How well do first-principles methods describe Cd12Ge17B8O58 (P-4)?

Lattice constant a: calculated: HSEsol 14.84 Å; r2SCAN+rVV10 14.91 Å; PBE0 14.98 Å; DFT (PBEsol) 14.95 Å; DFT (r2SCAN) 14.97 Å; revTPSS 15.03 Å; DFT (LDA) 14.78 Å; revPBE 15.29 Å; hybrid DFT (HSE06) 14.98 Å; BLYP 15.33 Å; r2SCANh 14.93 Å; HSE06+D3 14.87 Å; B3LYP 15.13 Å; AM05 14.98 Å | expt.: 14.928 Å (293 K, diffraction)
Lattice constant c: calculated: hybrid DFT (HSE06) 4.714 Å; B3LYP 4.755 Å; DFT (r2SCAN) 4.707 Å; DFT (PBEsol) 4.716 Å; r2SCAN+D3 4.692 Å; DFT (PBE) 4.774 Å; PBE0 4.713 Å; revTPSS 4.747 Å; DFT (LDA) 4.667 Å; revPBE 4.812 Å; vdW-DF3-opt2 4.727 Å; MS2 4.713 Å; optB88-vdW 4.744 Å; r2SCAN+D4 4.693 Å | expt.: 4.697 Å (293 K, diffraction)
Volume: calculated: DFT (PBE) 11.54 Å³/atom; DFT (r2SCAN) 11.1 Å³/atom; DFT (PBEsol) 11.09 Å³/atom; DFT (LDA) 10.73 Å³/atom; r2SCANh 11.01 Å³/atom; hybrid DFT (HSE06) 11.14 Å³/atom; r2SCAN0 10.89 Å³/atom; optB88-vdW 11.35 Å³/atom; r2SCAN+D4 11.01 Å³/atom; PBE+D3 11.31 Å³/atom; LAK 11.41 Å³/atom; r2SCAN+D3 10.99 Å³/atom; PBE0 11.13 Å³/atom; r2SCAN+rVV10 10.98 Å³/atom | expt.: 11.02 Å³/atom (293 K, diffraction)